r²SCAN gives tetragonal SnGe15Si8 in #111 a V/N of 22 A^3/atom.
r²SCAN predicts that tetragonal Al3CoTi2 in #123 has a V/N of 14 A^3/atom.
r²SCAN predicts that orthorhombic Zn2Ge3O8 in #31 has a V/N of 10 A^3/atom. In the lab, Zn2Ge3O8 (P4332) shows a volume of 10.65 Å³/atom (diffraction).
r²SCAN predicts that Ba4Sc2Hf2O11 in Ima2 has a V/N of 15 A^3/atom.
r²SCAN gives LiMg4RhF12 in Cmm2 a V/N of 11 A^3/atom.
r2SCAN+rVV10 gives tetragonal Al10Rb11Si10 in #87 a V/N of 39 A^3/atom.
r2SCAN+rVV10 gives monoclinic TaS3 in #11 a V/N of 20 A^3/atom. When TaS3 (C2/m) is measured, the volume is 19.46 Å³/atom (293 K, diffraction).
r²SCAN gives triclinic Al13LiNa2Te20 in #1 a V/N of 32 A^3/atom.